Task: estimate the r2SCAN+rVV10 result for SnCd4Mg3Te8 (space group R3m).
Answer: formation energy -0.61 eV atom⁻¹

Task: estimate the HSE06+D3 result for GeSe2 (space group I41/acd).
Answer: formation energy -0.18 eV atom⁻¹
Experimentally, GeSe2 (P21/c) has a formation enthalpy of -102 kJ/mol (by combustion calorimetry in fluorine).

Q: What does hybrid DFT (HSE06) give for Cu7Na5O6 (space group Immm)?
A: The formation energy is -0.93 eV atom⁻¹.

Task: estimate the r2SCANh result for InGa2N3 (space group Cc).
Answer: formation energy -0.45 eV atom⁻¹